According to HSE, SrTe [P6₃/mmc] has a calculated minimum direct band gap of 2.910 eV. Measurements on SrTe (Fm-3m) find a smallest direct gap of 3.6 eV (optical spectroscopy).
According to HSE, CdZn₃Se₄ [R3m] (+1.2% (11-20) biaxial strain) has a calculated minimum direct band gap of 1.728 eV, a total energy per atom referenced to zero strain of 2.365 meV/atom and an avg. in-plane stress (+ = tension) of 1.276 GPa. As measured, CdZn3Se4 (alloy, F-43m) has a band gap of 2.46 eV (film, 15 K, photoluminescence).
At the HSE level, CaHP [Pnma] shows a calculated minimum direct band gap of 1.477 eV.
According to HSE, KNaAsH [P3m1] has a calculated minimum direct band gap of 1.780 eV and a hole effective mass m_h* harmonically averaged over directions of 0.840 m₀.